DFT results

According to rigid-ion Morse (force field), GeSi2O6 (space group C2) ((001)-plane biaxial strain: +0.5%) has an average volume per atom of 13.9 Å3/atom.

According to r2SCAN+rVV10, W3TaS2Se6 (space group P3m1) (remark: doubtful: the average over energy may be far from the value at the Fermi level itself, and can even change the other way) has an electronic DOS in a window of about ±0.4 eV centered on the Fermi energy of 0.184 states/eV per atom.

At the PET-OMat-S (machine-learned potential) level, Mg3ZnO4 (space group Pm-3m) ((001)-plane biaxial strain: -1%) shows a minimum optical phonon frequency ω_min at the Γ point (imaginary modes negative) of 174.2 cm⁻¹.

According to PBE, TaNb2N3 (space group P-6m2) has a theoretical bandgap energy of 0.00 eV.

According to MACE-MPA-0 (machine-learned potential), Li4Mg2SiGeO8 (space group Pm) (remark: without LO-TO splitting) has a highest optical phonon frequency at Γ of 852 cm⁻¹.

According to PBEsol, Al3PAsSb (space group P3m1) has a density ρ of 3.551 g/cm3, an average nearest-neighbor distance of 2.454 angstrom, a cell length a of 4.076 angstrom, a unit cell dimension c of 10.03 angstrom and an average Al-site bond length (4 nearest neighbors) of 2.503 angstrom.

At the PBEsol level, TiMn2 (space group P63/mmc) (-1.5% uniaxial strain along [1-100]) shows a mean transverse normal strain of 0.589 %.

According to r2SCAN, Be3VO4 (space group Pm-3m) has a maximum site-projected spin moment of 1.954 Bohr magnetons.

At the MACE-MPA-0 (machine-learned potential) level, Co3Pd2Ni3 (space group Pm) shows a B_0 of 191 GPa.

According to PBEsol, Pb5Se2Te3 (space group R-3m) has an average volume per atom of 31.3 Å3/atom.

According to SevenNet-0+D3(BJ) (machine-learned potential), AlSe (space group C2/m) (remark: without LO-TO splitting) has a highest optical phonon frequency at Γ of 443 cm⁻¹.

According to r2SCAN, K2NaV3O9 (space group Pm) has a net magnetic moment μ of 0.00 μB/atom.

At the PBEsol level, Li2MnF4 (space group Cmmm) shows a B_0 of 68 GPa.

At the PET-OMat-S+D3(BJ) (machine-learned potential) level, In2GaAlP4 (space group P-4m2) shows an average volume per atom of 22.7 Å3/atom.

At the GFN1-xTB (tight binding) level, BN (boron nitride) (space group Fmm2) ((010)-plane biaxial strain: +3%) (remark: without LO-TO splitting) shows a highest optical phonon frequency at Γ of 1086 cm⁻¹. Experimentally, unstrained BN (hexagonal, AA' stacking, P63/mmc) has a highest zone-centre phonon of 1367 cm⁻¹ (infrared spectroscopy).

According to PBEsol, HfZrSe4 (space group P21/m) has an average distance from the Se site to its first coordination shell of 3.025 angstrom.

According to PET-OMAD-S (machine-learned potential), monoclinic sodium hydroxide (+1.5% [010] uniaxial strain) (remark: without LO-TO splitting) has a highest optical phonon frequency at Γ of 3663 cm⁻¹.

At the LDA level, ScPdSb (space group F-43m) (lattice parameters set to ScNiSb values) shows an average nearest-neighbor distance of 2.590 angstrom and an average Pd-site bond length (8 nearest neighbors) of 2.590 angstrom.

According to PBEsol, Pd2Au3Bi2Si3 (space group P2/m) has an average volume per atom of 19.2 Å3/atom.

At the LDA level, Li2InSn (space group Fm-3m) (at 6 GPa) shows an electronic DOS in a window of about ±0.2 eV centered on the Fermi energy of 0.248 states/eV per atom.

According to PW91, MnCoAsBr (space group P3m1) (at 4 GPa) has a net magnetic moment μ of 0.60 μB/atom.

According to LDA, SiC (silicon carbide) (space group P63/mmc) has an electronic DOS in a window of about ±0.2 eV centered on the Fermi energy of 0.111 states/eV per atom and an energy per atom referenced to the R3m structure of 775.5 meV/atom.

At the SevenNet-l3i5 (machine-learned potential) level, MgZnO2 (space group Cm) shows a formation enthalpy of -2.04 eV/atom.

At the PBE+D3(BJ) level, InGaS2 (space group P-6m2) (+3% [0001] uniaxial strain) shows a mean transverse normal strain of -0.225 %.

According to PET-OMat-S (machine-learned potential), Ta2NbSi6 (space group C222) has a B_0 of 178 GPa.

According to rVV10, 2H-tungsten diselenide has an average volume per atom of 21.4 Å3/atom. In the lab, WSe2 (P63/mmc) shows a volume of 20.26 Å³/atom (diffraction).

According to PBEsol, beta-silicon nitride (space group P63/m) ((0001) plane strained biaxially by -2.4%, remaining dimensions unchanged) has an average nearest-neighbor distance of 1.706 angstrom, a shortest bond length from N to its first coordination sphere of 1.701 angstrom and a longest center-to-vertex distance in the N coordination polyhedron of 1.719 angstrom.

At the r2SCAN level, LaGeNO2 (space group I212121) shows a harmonic mean of the directional hole effective masses of 1.265 mₑ.

According to PBE, FeCo9 (space group Amm2) (-3% [010] uniaxial strain) has a longest center-to-vertex distance in the Fe coordination polyhedron of 2.538 angstrom and a mean transverse normal strain of 0.957 %.

At the PBE level, SnSiSe4 (space group F-43m) shows an average volume per atom of 63.8 Å3/atom.

At the B3LYP level, RbCaI3 (space group Pnma) shows a theoretical bandgap energy of 4.94 eV.

At the PBEsol level, CoMnAs2 (space group Pmn21) (at 8 GPa) shows an electronic DOS in a window of about ±0.2 eV centered on the Fermi energy of 0.783 states/eV per atom, an electron spin polarization in an energy window around E_F of -64.50 % and a maximum site-projected spin moment of 1.182 Bohr magnetons.